Task: estimate the r2SCAN result for Sn3As4 (P63/m).
Answer: density of states within about 0.4 eV of the Fermi level 0.237 states/eV per atom

Q: What does r2SCAN give for NbSi2C3 (P3m1) (constrained to the TiSi2C3 lattice) (remark: doubtful: the average over energy may be far from the value at the Fermi level itself, and can even change the other way)?
A: The density of states within about 0.4 eV of the Fermi level is 0.256 states/eV per atom.

Q: What does GFN1-xTB (tight binding) give for TaW3S8 (Pmm2) ((010) biaxial strain, ε∥ = +2%, ε⊥ = 0)?
A: The density of states within about 0.4 eV of the Fermi level is 0.294 states/eV per atom, the energy relative to the unstrained cell is 9.719 meV/atom and the mean in-plane stress, positive in tension is 4.310 GPa.

Task: estimate the r2SCAN result for B35 iron germanide (moments aligned ferromagnetically).
Answer: density of states within about 0.4 eV of the Fermi level 0.561 states/eV per atom, spin polarisation near the Fermi level -5.16 % and largest spin moment on one atom 2.145 μB
When FeGe (P6/mmm) is measured, the ordered moment is 1.6 μB (single crystal, for Fe, 4.2 K, single-crystal neutron diffraction).